KLa2CuS6 (C2/c): theory against experiment

Band gap
- experiment: 2.4 eV (powder, 295 K, diffuse reflectance)
- calculated, DD-r2SCANH with spin-orbit coupling: 2.89 eV
- calculated, hybrid DFT (HSE06): 2.35 eV
- calculated, r2SCAN+rVV10: 1.46 eV
- calculated, DFT (r2SCAN): 1.54 eV